Calculated properties

Co₃Cu₂Ga₈ intermetallic [#65] by DFT-r2SCAN => volume 14 Å³ per atom
Cr₂Ni₉Ir intermetallic [#2] by DFT-r2SCAN => volume 11 Å³ per atom
LuZn₁₂ intermetallic [#139] by DFT-r2SCAN => volume 15 Å³ per atom
C₁₀H₂₂Cl₆Ga₂Se₂ [#2] by r2SCAN+rVV10 => volume 12 Å³ per atom; vs experimental value: volume = 12.73 Å³/atom (120 K, diffraction)
La2Rh3IrSi4 [P-4m2] by DFT-r2SCAN => volume 18 Å³ per atom
WPt4Cu3 [I4/mmm] by DFT-r2SCAN => volume 14 Å³ per atom
La₂Cu₂AsO₂Se [#99] by DFT-r2SCAN => volume 18 Å³ per atom
Ti₂TaPt intermetallic [#40] by DFT-r2SCAN => volume 16 Å³ per atom
C12H10N10Zn [P-1] by r2SCAN+rVV10 => volume 10 Å³ per atom
ScCo₂Ge₄ (scandium cobalt germanide) [#62] by DFT-r2SCAN => volume 15 Å³ per atom
AuAs₃ (gold arsenide) [#25] by DFT-r2SCAN => volume 20 Å³ per atom
Zr₆Cu₅Ga intermetallic [#71] by DFT-r2SCAN => volume 18 Å³ per atom
ZrNbAl2 [Pnma] by DFT-r2SCAN => volume 18 Å³ per atom
BaSrCd₂F₈ (barium strontium cadmium fluoride) [#82] by DFT-r2SCAN => volume 16 Å³ per atom
MgGaAl intermetallic [#62] by DFT-r2SCAN => volume 18 Å³ per atom
Cs₂KMnF₆ (cesium potassium manganese fluoride) [#139] by r2SCAN+U => volume 18 Å³ per atom
ScPdZn intermetallic [#107] by DFT-r2SCAN => volume 17 Å³ per atom
K₂Sr₃Si₃O₁₀ [#15] by DFT-r2SCAN => volume 14 Å³ per atom
TiCuZn₂ intermetallic [#216] by DFT-r2SCAN => volume 14 Å³ per atom
K4MgF6 [R-3c] by DFT-r2SCAN => volume 16 Å³ per atom
Pd₂P (palladium phosphide) [#225] by DFT-r2SCAN => volume 15 Å³ per atom
C₁₈H₁₄Cl₂N₂Pd [#15] by r2SCAN+rVV10 => volume 10 Å³ per atom
Hf₆MoFe₅ intermetallic [#65] by DFT-r2SCAN => volume 16 Å³ per atom
Li5BiS4 [Immm] by DFT-r2SCAN => volume 19 Å³ per atom